Within GGA-PBEsol, a sheet of CdGeI6 is found to have an a of 7.104 Å, a mean nearest-neighbour distance of 2.778 Å and a thickness between the outermost atoms of 3.273 Å.
Within PBE+U, hexagonal Cs3F9Fe2Zn in No. 194 is found to have an a of 6.256 Å and a lattice constant c of 14.88 Å.
Sc5Al3N8 in C2/m was studied in r²SCAN, where its a equals 10.62 Å, its b-axis lattice constant equals 6.167 Å, its lattice constant c equals 5.331 Å, its theoretical density equals 4.213 g/cm3, its mean nearest-neighbour distance equals 2.136 Å and its conventional unit cell angle β equals 109.5 deg.
rhombohedral ordered GeSe0.5Te0.5 in No. 166 was studied in GGA-PBE, where its a equals 4.131 Å, its lattice constant c equals 20.18 Å, its theoretical density equals 5.876 g/cm3 and its mean nearest-neighbour distance equals 2.889 Å.
Within GGA-PBEsol, monoclinic GeHfIn2O7 in No. 8 ((001) biaxial strain, ε = -1.5%) is found to have an a of 6.580 Å, a b-axis lattice constant of 8.775 Å, a lattice constant c of 5.351 Å, a theoretical density of 6.474 g/cm3, a mean nearest-neighbour distance of 1.884 Å and a min. Ge–1NN distance of 1.722 Å.
Within GGA-PBEsol, HfZr2TiS8 in Pmm2 is found to have an a of 4.608 Å, a b-axis lattice constant of 6.178 Å, a lattice constant c of 7.931 Å, a theoretical density of 4.893 g/cm3 and a mean nearest-neighbour distance of 2.565 Å.
Experimentally, CuAlTe2 (I-42d) has a = 5.96, c = 11.78 Å (experimental value quoted from Hahn et al.) and a density of 5.5 g/cm³ (chalcopyrite). Within GGA-PBE, tetragonal copper aluminum telluride in No. 122 is found to have an a of 6.091 Å, a lattice constant c of 12.11 Å, a theoretical density of 5.113 g/cm3, a mean nearest-neighbour distance of 2.617 Å, a min. Al–1NN distance of 2.663 Å and a longest Al–X distance (X = first-shell neighbor) of 2.663 Å.
Within LDA, monoclinic Ag2GaInTe4 in No. 5 is found to have an a of 8.882 Å, a b-axis lattice constant of 12.35 Å, a lattice constant c of 6.281 Å, a theoretical density of 6.205 g/cm3 and a mean nearest-neighbour distance of 2.663 Å.
Ge2BiSb3Te8 in R3m (-0.5% biaxial strain in the (0001) plane) was studied in GGA-PBE, where its a equals 4.310 Å, its lattice constant c equals 80.81 Å, its theoretical density equals 6.670 g/cm3, its mean nearest-neighbour distance equals 3.019 Å, its min. Bi–1NN distance equals 3.079 Å and its longest Bi–X distance (X = first-shell neighbor) equals 3.353 Å.
Within GGA-PBEsol, tetragonal In2N7Sc5 in No. 139 (P = 9 GPa) is found to have an a of 3.153 Å, a lattice constant c of 31.43 Å, a theoretical density of 5.874 g/cm3, a mean nearest-neighbour distance of 2.203 Å, a min. In–1NN distance of 2.229 Å and a longest In–X distance (X = first-shell neighbor) of 2.307 Å.
In experiments on unstrained GaN (hexagonal, P63mc), a = 3.19, c = 5.177 Å (polycrystal, powder X-ray diffraction). In experiments on unstrained GaN (wurtzite, P63mc), the density is 6.1 g/cm³ (300 K). Within GGA-PBE, alpha-gallium(III) nitride ((0001) biaxial strain, ε = +1.2%) is found to have an a of 3.258 Å, a lattice constant c of 5.217 Å, a theoretical density of 5.800 g/cm3, a mean nearest-neighbour distance of 1.979 Å, a min. Ga–1NN distance of 1.979 Å and a longest Ga–X distance (X = first-shell neighbor) of 1.983 Å.
monoclinic Ba2LaNbS6 in No. 12 was studied in GGA-PBE, where its a equals 12.43 Å, its b-axis lattice constant equals 7.223 Å, its lattice constant c equals 7.418 Å, its theoretical density equals 4.229 g/cm3, its mean nearest-neighbour distance equals 2.644 Å and its conventional unit cell angle β equals 124.5 deg.